First-principles data

LaWN3 in P21/m by DD-RSH-CAM => theoretical Eg 2.96 eV; vs measured: LaWN3 (R3c): band gap = 1.2 eV (powder)
Mg7SrO8 in P3m1 by r²SCAN+D3(BJ) => theoretical Eg 3.58 eV
WOBr3 in C2/m, uniaxially strained by -2% along [100] by HSE06 => theoretical Eg 0.00 eV
VMgO3 in Cmcm, +1.6% biaxial (100) strain at constant perpendicular cell length by mTASK => theoretical Eg 2.24 eV
AlGa3Sb2As2 in Pmm2 by TASK => theoretical Eg 0.87 eV
K2CdSiSe4 in I-4 by r²SCAN-L => theoretical Eg 2.31 eV
ZnBe2SSe2 in Cmc21 by evGW@r²SCAN => theoretical Eg 4.92 eV
YLu5O9 in P3m1 by DD-r²SCANH => theoretical Eg 6.67 eV
α-ZrSi in Pnma by r²SCAN+SOC => theoretical Eg 0.00 eV; vs measured: band gap = 0 eV (B27, metallic, no gap)
alpha-RbN3 in I4/mcm by PBEsol => theoretical Eg 4.22 eV
Zn6CuFe in P4/mmm by r²SCAN (remark: not the ground state) => theoretical Eg 0.00 eV
Nb2GaCrO8 in C2/m by HSE06 => theoretical Eg 4.54 eV
Al2PSb in P3m1 by HSE06 => theoretical Eg 0.93 eV
MoLaRa2O6 in Fm-3m by PBEsol+SOC => theoretical Eg 0.00 eV
B3N2As in I-4m2 by r²SCAN => theoretical Eg 1.18 eV
GeF4 in I-43m by HSE06+D3 => theoretical Eg 8.16 eV
AlY3N4 in R3m by HISS => theoretical Eg 3.25 eV
Li4Cl3Br in Pm-3m, +2.4% biaxial strain in the (001) plane by r²SCAN => theoretical Eg 6.64 eV
Pd4S in P-421c, +3.6% axial strain along [100] at fixed cross-section by AM05 => theoretical Eg 0.00 eV
AlB2-type ZrB2 in P6/mmm, -1% isotropic strain within the (10-10) plane by r²SCAN => theoretical Eg 0.00 eV
Ru2YGeSi in I4mm, +2% isotropic strain within the (001) plane by r²SCAN => theoretical Eg 0.00 eV
SnSc2MgO6 in R3, at 4 GPa by r²SCAN => theoretical Eg 4.71 eV
Ca3GeO in Imma, cell parameters taken from Ca3SiO by PBEsol (remark: doubtful: the gap is so narrow that the bands may be crossed or inverted) => theoretical Eg 0.02 eV; vs measured: unstrained Ca3GeO (Imma): band gap = 0.8 eV (powder, diffuse reflectance)
Ce2N2Se in P-3m1, -1% biaxial strain in the (0001) plane by DD-r²SCANH => theoretical Eg 1.74 eV